Computed values

compound; space group; method; lattice constant a [Å]; lattice constant b [Å]; lattice constant c [Å]; lab value
TaPt3 intermetallic; No. 59; r2SCAN meta-GGA; 4.590; 5.571; 4.894; a = 4.56, b = 5.538, c = 4.874 Å (diffraction, on the paper's own axes)